Computed values

GeSi2N4 in Pm, +0.5% uniaxial strain along [100] | PBE | calculated band gap 3.48 eV
h-BN, -1.2% uniaxial strain along [11-20] | B3LYP | calculated band gap 5.22 eV; vs observed: unstrained BN (hexagonal layered, P63/mmc): band gap = 6.08 eV (two-photon excitation spectroscopy)
ordered Ba0.5Sr0.5RuO3 in Pmma, Pmma order with 67% unlike pairs | PBE | calculated band gap 0.00 eV
ZnSnO3 in R3c, -2.4% biaxial strain in the (0001) plane | rev-vdW-DF2 | calculated band gap 1.03 eV; vs observed: unstrained ZnSnO3 (R3c): band gap = 3.4 eV
LuFe2O4 in C2/m, +2% biaxial strain in the (001) plane, other dimensions held | PBE (remark: doubtful: the gap is so narrow that the bands may be crossed or inverted) | calculated band gap 0.04 eV; vs observed: unstrained LuFe2O4 (R-3m): band gap = 0.5 eV (optical spectroscopy)
TiGeO4 in F-43m | PBE0 | calculated band gap 6.77 eV
YbSnWO6 in P4mm, at 3 GPa | r2SCAN | calculated band gap 0.00 eV
ordered In0.5GaAl0.5O3 in Cm, at 3 GPa | HSE06@PBE | calculated band gap 3.49 eV
γ-GeTe in Pnma | r2SCAN | calculated band gap 0.29 eV; vs observed: GeTe (amorphous): optical gap = 0.52 eV (298 K, photon energy where absorption coefficient is 100 cm-1)
ZrSnS4 in P-3m1, on the lattice of ZrSnSe4 | PBE+D3(BJ) | calculated band gap 1.04 eV
In2GeSiO7 in Cm | PBE | calculated band gap 2.24 eV
Cd2AsI in P3m1, +1.5% shear strain between [0001] and [1-100] | B3PW91 | calculated band gap 0.83 eV